{"formula": "CsTl2NbSe4", "sg": "I-42m, No. 121", "case": "on the lattice of CsTl2NbS4", "xc": "HSE", "calculated smallest direct gap [eV]": 2.713}
{"formula": "Cs2KSnOF5", "sg": "I4mm, No. 107", "case": "-2.4% uniaxial strain along [110], other dimensions held", "xc": "CHGNet 0.3.0+D3(BJ) (machine-learned potential)", "E_strain [meV atom⁻¹]": 2.676, "tension-positive uniaxial stress [GPa]": -1.864}
{"formula": "barium aluminum tantalate", "sg": "Fm-3m, No. 225", "xc": "mBJ", "remark": "doubtful", "harmonic mean of the directional hole effective masses [m_0]": 1.380}
{"formula": "VMn2", "sg": "Fd-3m, No. 227", "xc": "LDA", "DOS within ~0.2 eV of E_F [states/eV per atom]": 1.782}
{"formula": "Na2AgTlF6", "sg": "R3", "case": "-3% biaxial strain in the (11-20) plane, other dimensions held", "xc": "GGA-PBEsol", "E_strain [meV atom⁻¹]": 9.468, "average of the two in-plane principal stresses (tension taken as positive) [GPa]": -3.038}
{"formula": "alpha-Sr2VO4", "sg": "I4/mmm", "xc": "GGA-PBEsol", "average volume per atom [Å^3/atom]": 12.9, "experiment": "volume 13.22 Å³/atom (diffraction)"}
{"formula": "TaSb2BiO10", "sg": "Cm", "case": "at 8 GPa", "xc": "SevenNet-0 (machine-learned potential)", "average volume per atom [Å^3/atom]": 13.4}
{"formula": "antiperovskite Cu4N", "sg": "Pm-3m, No. 221", "xc": "MACE-MPA-0 (machine-learned potential)", "ΔH_f [eV/atom]": 0.25}
{"formula": "Ba2TiSTe2Se", "sg": "Immm, No. 71", "xc": "GGA-PBEsol", "ΔH_f [eV/atom]": -1.58}
{"formula": "Hf2W2C3", "sg": "C2/m, No. 12", "case": "on the lattice of Hf2Ta2C3", "xc": "r²SCAN", "DOS within ~0.2 eV of E_F [states/eV per atom]": 0.385}
{"formula": "Mg6Pt2Ag", "sg": "P-3m1, No. 164", "xc": "MS2", "DOS within ~0.2 eV of E_F [states/eV per atom]": 0.354}
{"formula": "KLaSn2O6", "sg": "P4/mmm", "xc": "GGA-PBEsol", "remark": "doubtful", "harmonic mean of the directional hole effective masses [m_0]": 1.863}
{"formula": "CrSeBr", "sg": "C2/m", "case": "spins parallel", "xc": "GAM", "maximum local spin moment [μ_B]": 3.385}
{"formula": "rubidium germanium chloride", "sg": "R-3, No. 148", "xc": "GGA-PBEsol", "elastic tensor component C33 [GPa]": 11.85, "elastic tensor component C44 [GPa]": 4.21, "VRH Poisson's ratio": 0.406}
{"formula": "SbGaO3", "sg": "Pm-3m, No. 221", "xc": "mBEEF", "average volume per atom [Å^3/atom]": 11.2}
{"formula": "Mn2NbS4", "sg": "C2/m, No. 12", "xc": "SevenNet-0 (machine-learned potential)", "G_Hill [GPa]": 34.84, "Young's modulus (Voigt–Reuss–Hill average) [GPa]": 92.38, "VRH Poisson's ratio": 0.326, "longitudinal sound velocity v_l (polycrystalline) [km/s]": 5.212, "aggregate shear-wave velocity V_S [km/s]": 2.650, "Debye temperature from elastic constants [K]": 352.1}